Simulation summary

Compound, Space group, Case, Functional, Cell volume per atom [Å3/atom], experiment
BTO, Amm2, -, r2SCAN, 13, volume 12.87 Å³/atom (diffraction)
face-centered cubic metallic lead, -, -, MACE-MPA-0 (machine-learned potential), 31, volume 30.33 Å³/atom (diffraction)
Ti₅NbC₃N₃, Cm, uniaxial strain ε = -2.4% along [100], PBEsol, 10, -
fergusonite yttrium niobate, C2/c, -, PBEsol, 12, volume 12.36 Å³/atom (diffraction)